First-principles data

compound	space group	system	method	remark	result	observed
Si4C3Ge	No. 38	+2% uniaxial strain along [001]	r2SCAN+D3(BJ)	-	density of states within about 0.2 eV of the Fermi level 0.095 states/eV per atom	-
VNbCN	No. 156	-1.5% biaxial strain in the (0001) plane	SCAN	-	density of states within about 0.2 eV of the Fermi level 0.462 states/eV per atom; mean Fermi velocity 3.689 10⁵ m/s; energy relative to the unstrained cell 10.06 meV/atom; mean in-plane stress, positive in tension -11.02 GPa	-
GaAlNAs	No. 156	+0.75% uniaxial strain along [0001]	DFT (PBE)	-	density of states within about 0.2 eV of the Fermi level 0.108 states/eV per atom; energy relative to the unstrained cell 0.519 meV/atom; uniaxial stress, positive in tension 1.275 GPa	-
V3PdCu3Mg	No. 99	on the lattice of V3PdCu3Zn	DFT (LDA)	-	density of states within about 0.2 eV of the Fermi level 0.568 states/eV per atom	-
TaVSe5	No. 107	at 2 GPa	PBE+SOC	-	density of states within about 0.2 eV of the Fermi level 0.641 states/eV per atom	-
BaYMn2O5	No. 123	+2.4% uniaxial strain along [001], other dimensions held	BLYP	not the ground state	density of states within about 0.2 eV of the Fermi level 0.258 states/eV per atom; spin polarisation near the Fermi level 23.99 %; largest spin moment on one atom 3.671 μB	unstrained BaYMn2O5 (P4/nmm): ordered moment = 2.91 μB (for Mn, powder neutron diffraction)
Ge2Si	No. 139	-	PW91	-	density of states within about 0.2 eV of the Fermi level 0.430 states/eV per atom; mean Fermi velocity 11.89 10⁵ m/s	-
Ru2Ni2SiGe3	Pm	-	RPBE	doubtful	density of states within about 0.2 eV of the Fermi level 0.204 states/eV per atom	-